- tetragonal ZrO2(100) surface, film 3.6 angstroms in thickness: RPBE theoretical smallest valence-to-conduction band gap at the same k-point 3.646 eV [measured: ZrO2 (tetragonal, P42/nmc): smallest direct gap 5.87 eV (film, nanostructure, 5 nm layers in Al2O3 nanolaminate, Al2O3 absorption subtracted, optical transmission and reflection)]
- Ge3SSeTe (Cm), (010) surface, 6.0 Å film: DFT (r2SCAN) theoretical E_gap 0.73 eV
- In2S3(0001) surface (R-3c), film 11.7 angstroms in thickness: DFT (PBEsol) ionisation energy 6.76 eV
- 4H-Ag (P63/mmc), (0001) surface, 4.7 Å film: DFT (PBE) work function φ 4.44 eV [measured: Ag (phase not stated): work function 4.26 eV (polycrystal, not well substantiated, photoelectric)]
- MoCrAl (I4mm), (110) surface, 6.6 Å film: PW91 (remark: doubtful: it includes the strain energy of another functional's geometry) surface energy σ 2.22 J/m²
- D019 Mg3Sn(0001) surface, film 13.0 angstroms in thickness: DFT (PBE) work function φ 3.28 eV
- cubic GaAs(110) surface, film 6.1 angstroms in thickness: HSE06@PBE theoretical E_gap 0.91 eV [measured: bulk GaAs (sphalerite, F-43m): band gap 1.43 eV (at Γ)]
- Hf2N2ClBr (R3m), neutral N vacancy (site 2 of 2), 24-atom cell, from the pure elements: PBE+D3(BJ) (remark: doubtful) defect formation energy 3.75 eV
- ordered Ga0.25Al0.75P0.5Sb0.5 (P-4m2), tin incorporated on the phosphorus sublattice (Sn_P), 1 of 8 replaced: DFT (PBE) substitution energy E_sub 2.02 eV
- SrCaCu2Sb2 (P-3m1), (11-20) surface, 4.5 Å film: DFT (PBEsol) (remark: doubtful: it includes the strain energy of another functional's geometry) surface energy σ 0.91 J/m²
- BN (P-6m2), neutral N interstitial, 36-atom cell: rev-vdW-DF2 maximum displacement of a host atom from its unrelaxed position 0.757 Å
- Mg2ZnSTe2(11-20) surface (P3m1), film 4.3 angstroms in thickness: HSE06@PBE theoretical smallest valence-to-conduction band gap at the same k-point 3.343 eV
- zinc-blende AlAs(110) surface (F-43m), film 6.1 angstroms in thickness: DFT (PBEsol) ionisation energy 5.39 eV [measured: AlAs (F-43m): ionisation energy 6 eV]
- ordered Sn1.5Ge1.5N4 (R-3m), neutral germanium antisite on the tin site (Ge_Sn), cell size N_atoms = 28: PBEsol0 theoretical largest eigenvalue gap in the neighborhood of the Fermi level 2.432 eV, theoretical gap between the highest occupied and lowest unoccupied levels 2.432 eV
- rock-salt SnSe(001) surface, film 9.0 angstroms in thickness: LAK ionisation energy 4.04 eV [measured: SnSe (orthorhombic (GeS-type, Pnma)): ionisation energy 4.92 eV ((100) face, XPS secondary cut-off)]
- InAl2As3 (P3m1), silicon incorporated on the aluminum sublattice (Si_Al) (site 2 of 2), 1 of 8 replaced: PBE+D4 (remark: doubtful: the moment doesn't fit the electron count, so bands are partly filled on this k-mesh) M_tot per cell 0.571 μB, maximum spin magnetic moment on a single atom 0.169 μB
- MnVO4(100) surface (Cmmm), film 12.7 angstroms in thickness: DFT (PBE) surface energy σ 0.54 J/m²
- WC-type NbN (P-6m2), tantalum incorporated on the niobium sublattice (Ta_Nb), 5.56% Ta substitution: DFT (PBE) DOS within ~0.4 eV of E_F 0.123 states/eV per atom
- BiSb5Se3Te6 (P1), neutral Te-on-Sb antisite (site 2 of 5), 30-atom cell, from the pure elements: PBE+D4 (remark: doubtful: it includes the strain energy of another functional's geometry) defect formation energy 0.90 eV
- ZrTe2 (P-3m1), sheet, 1 layer: PBE+D3(BJ) formation energy -0.74 eV atom⁻¹
- Cs2TiCl3Br3(11-20) surface (R3m), film 11.1 angstroms in thickness: PET-OMat-S (machine-learned potential) surface energy σ 0.06 J/m²
- α-Zr (P63/mmc), (11-20) surface, 8.0 Å film: DFT (LDA) (remark: doubtful: it includes the strain energy of another functional's geometry) surface energy σ 1.91 J/m² [measured: Zr (α (hcp), P63/mmc): mean surface energy 1.9 J/m²]
- NaCl-type NaBr(110) surface, film 4.3 angstroms in thickness: DFT (PBE) ⟨d_NN⟩ 2.806 Å, distance between the top and bottom atomic planes of the slab 2.280 Å, separation of the closest pair of atoms 2.806 Å
- CoPtGeSi(100) surface (Pmn2_1), film 5.2 angstroms in thickness: DFT (r2SCAN) surface energy σ 1.81 J/m²
- VCrSe2 (P-3m1): DFT (PBEsol) (remark: not the ground state) lattice parameter a 3.631 Å, c-axis length 5.802 Å, ρ 6.539 g/cm³, ⟨d_NN⟩ 2.548 Å, separation of the closest pair of atoms 2.547 Å
- BiSb3Se2Te4 (Cm), 2D form, 1-layer-thick film: PBE+D3(BJ) cleavage energy E_cl 0.44 J/m²
- ordered Sn0.25Si0.75 (P-4m2): DFT (PBE) lattice parameter a 4.061 Å, c-axis length 5.790 Å
- Mg6Se2STe3 (P-62m): DFT (PBE) electron band mass 0.32 m_0
- ordered Zn0.5Cd0.5Ge0.5Si0.5O3 (R3): PBE+D3(BJ) electron band mass 0.24 m_0
- NiAs-type MgTe(10-10) surface, film 18.3 angstroms in thickness: HSEsol ionisation energy 6.13 eV
- ordered Ta0.5Nb0.5C(110) surface (P4/mmm), film 4.4 angstroms in thickness: DFT (LDA) (remark: doubtful) DOS within ~0.2 eV of E_F 0.401 states/eV per atom
- SiO2(100) surface (P2_1), film 4.4 angstroms in thickness: HSE06@PBE theoretical E_gap 7.41 eV [measured: bulk SiO2 (quartz, P3121): band gap 9.0 eV (approximate)]